First-principles data

UO2Cl (space group Cmcm) / r2SCAN+rVV10 shifted to the HSE06 gap / refractive index at long wavelengths 2.03 / electronic permittivity 4.14 / refractive index at 589 nm 2.09 / birefringence at long wavelengths 0.154 / birefringence at 589 nm 0.177 / Abbe number 24
SnK2P2 (space group Ibam, No. 72) / r2SCAN+rVV10 shifted to the HSE06 gap / refractive index at long wavelengths 2.41 / electronic permittivity 5.80 / refractive index at 589 nm 2.66 / birefringence at long wavelengths 0.301 / birefringence at 589 nm 0.369 / onset of direct absorption at 1 per μm 2.49 eV
YDyLi2S4 (space group P2/m, No. 10) / r2SCAN shifted to the HSE06 gap / refractive index at long wavelengths 2.32 / electronic permittivity 5.38 / refractive index at 589 nm 2.44 / birefringence at long wavelengths 0.091 / birefringence at 589 nm 0.112 / Abbe number 15
K2Mg2SeS2 (space group C2/m) / r2SCAN+rVV10 shifted to the HSE06 gap / refractive index at long wavelengths 1.92 / electronic permittivity 3.69 / refractive index at 589 nm 1.99 / birefringence at long wavelengths 0.053 / birefringence at 589 nm 0.064 / Abbe number 19
CuScGeSe3 (space group Cmcm) / r2SCAN shifted to the HSE06 gap / refractive index at long wavelengths 3.44 / electronic permittivity 11.9 / refractive index at 589 nm 4.27 / birefringence at long wavelengths 0.486 / birefringence at 589 nm 1.299 / onset of direct absorption at 1 per μm 1.45 eV
AcBeGaO4 (space group I-4) / r2SCAN shifted to the HSE06 gap / refractive index at long wavelengths 1.80 / electronic permittivity 3.23 / refractive index at 589 nm 1.82 / birefringence at long wavelengths 0.012 / birefringence at 589 nm 0.012 / Abbe number 52
Pa2HgF9 (space group P6/mmm, No. 191) / r2SCAN shifted to the HSE06 gap / refractive index at long wavelengths 2.89 / electronic permittivity 8.34 / refractive index at 589 nm 1.77 / birefringence at long wavelengths 2.294 / birefringence at 589 nm 0.037 / onset of direct absorption at 1 per μm 0.34 eV
Pa2CaS6 (space group P-31m, No. 162) / r2SCAN+rVV10 shifted to the HSE06 gap / refractive index at long wavelengths 2.45 / electronic permittivity 5.99 / refractive index at 589 nm 2.65 / birefringence at long wavelengths 0.212 / birefringence at 589 nm 0.280 / Abbe number 8.0
CrCaSi2O6 (space group C2/c, No. 15) / r2SCAN+U shifted to the HSE06 gap / refractive index at long wavelengths 1.71 / electronic permittivity 2.93 / refractive index at 589 nm 1.73 / birefringence at long wavelengths 0.044 / birefringence at 589 nm 0.048 / Abbe number 43
PbCsI2Cl (space group P4/mmm, No. 123) / r2SCAN+rVV10 shifted to the HSE06 gap / refractive index at long wavelengths 2.20 / electronic permittivity 4.85 / refractive index at 589 nm 2.54 / birefringence at long wavelengths 0.308 / birefringence at 589 nm 0.612 / onset of direct absorption at 1 per μm 1.91 eV
RaSr2Bi2 (space group P-3m1) / r2SCAN shifted to the HSE06 gap with spin–orbit coupling / refractive index at long wavelengths 2.95 / electronic permittivity 8.72 / refractive index at 589 nm 3.42 / birefringence at long wavelengths 0.078 / birefringence at 589 nm 0.461 / onset of direct absorption at 1 per μm 1.16 eV
double perovskite TiCa2SiO6 / r2SCAN shifted to the HSE06 gap / refractive index at long wavelengths 2.07 / electronic permittivity 4.28 / refractive index at 589 nm 2.12 / Abbe number 26 / onset of direct absorption at 1 per μm 4.26 eV / calculated onset above band gap 0.19 eV
SnSe (space group I4mm, No. 107) / r2SCAN+rVV10 shifted to the HSE06 gap / refractive index at long wavelengths 6.94 / electronic permittivity 48.2 / refractive index at 589 nm 5.22 / birefringence at long wavelengths 0.379 / birefringence at 589 nm 0.050 / onset of direct absorption at 1 per μm 0.29 eV [expt.: SnSe (Pnma): refractive index = 3.595 (extrapolated to infinite wavelength), electronic permittivity = 16 (single crystal, along c, 295 K, far-infrared reflectance)]
Ag3InAs2O8 (space group C2/m, No. 12) / r2SCAN shifted to the HSE06 gap / refractive index at long wavelengths 1.96 / electronic permittivity 3.84 / refractive index at 589 nm 2.02 / birefringence at long wavelengths 0.048 / birefringence at 589 nm 0.062 / onset of direct absorption at 1 per μm 2.98 eV
Pd3Sr2O8 (space group C2/m, No. 12) / r2SCAN shifted to the HSE06 gap / refractive index at long wavelengths 2.38 / electronic permittivity 5.67 / refractive index at 589 nm 2.54 / birefringence at long wavelengths 0.243 / birefringence at 589 nm 0.278 / onset of direct absorption at 1 per μm 2.79 eV
SrFeP2O8 (space group P-1, No. 2) / r2SCAN+U shifted to the HSE06 gap / refractive index at long wavelengths 1.98 / electronic permittivity 3.91 / refractive index at 589 nm 1.69 / birefringence at long wavelengths 0.465 / birefringence at 589 nm 0.829 / onset of direct absorption at 1 per μm 1.35 eV
UNaGeO5 (space group C2/c, No. 15) / r2SCAN+U shifted to the HSE06 gap / refractive index at long wavelengths 1.84 / electronic permittivity 3.37 / refractive index at 589 nm 1.87 / birefringence at long wavelengths 0.066 / birefringence at 589 nm 0.073 / Abbe number 35
C24H26N2O18 (space group P-1, No. 2) / r2SCAN+rVV10 shifted to the HSE06 gap / refractive index at long wavelengths 1.72 / electronic permittivity 2.96 / refractive index at 589 nm 1.76 / birefringence at long wavelengths 0.282 / birefringence at 589 nm 0.323 / Abbe number 24
MoW3Te8 (space group P-6m2, No. 187) / r2SCAN shifted to the HSE06 gap with spin–orbit coupling / refractive index at long wavelengths 3.83 / electronic permittivity 14.6 / refractive index at 589 nm 4.37 / birefringence at long wavelengths 0.793 / birefringence at 589 nm 0.768 / onset of direct absorption at 1 per μm 1.16 eV
Li2C2O2N8·4H2O (space group P-1, No. 2) / r2SCAN+rVV10 shifted to the HSE06 gap / refractive index at long wavelengths 1.71 / electronic permittivity 2.92 / refractive index at 589 nm 1.75 / birefringence at long wavelengths 0.375 / birefringence at 589 nm 0.421 / Abbe number 25
C3H5Cl3MnN2 (space group C2/c, No. 15) / r2SCAN+rVV10 shifted to the HSE06 gap / refractive index at long wavelengths 1.72 / electronic permittivity 2.97 / refractive index at 589 nm 1.75 / birefringence at long wavelengths 0.092 / birefringence at 589 nm 0.098 / Abbe number 42
Tl2F3 (space group C2/m) / r2SCAN shifted to the HSE06 gap / refractive index at long wavelengths 1.93 / electronic permittivity 3.72 / refractive index at 589 nm 2.03 / birefringence at long wavelengths 0.212 / birefringence at 589 nm 0.328 / onset of direct absorption at 1 per μm 2.85 eV
Ca3CdC4O12 (space group R32, No. 155) / r2SCAN shifted to the HSE06 gap / refractive index at long wavelengths 1.65 / electronic permittivity 2.71 / refractive index at 589 nm 1.66 / birefringence at long wavelengths 0.168 / birefringence at 589 nm 0.177 / Abbe number 56
Mn3CrP6Te2O24 (space group P1) / r2SCAN+U shifted to the HSE06 gap / refractive index at long wavelengths 1.77 / electronic permittivity 3.14 / refractive index at 589 nm 1.81 / birefringence at long wavelengths 0.090 / birefringence at 589 nm 0.112 / Abbe number 27